Ca₂O₆TaV (P2₁/c, No. 14) by HSE06 → calculated band-gap energy 2.61 eV
Li3VO4 (Pmn21) by DD-RSH-CAM → calculated band-gap energy 8.23 eV [observed: optical gap 3.87 eV (single crystal, UV-visible transmission edge)]
TlLaO2 (R-3m) by HSE06 → calculated band-gap energy 2.84 eV
Mn₅Si₁₆V₃ (P2₁/m, No. 11) by r²SCAN → calculated band-gap energy 0.00 eV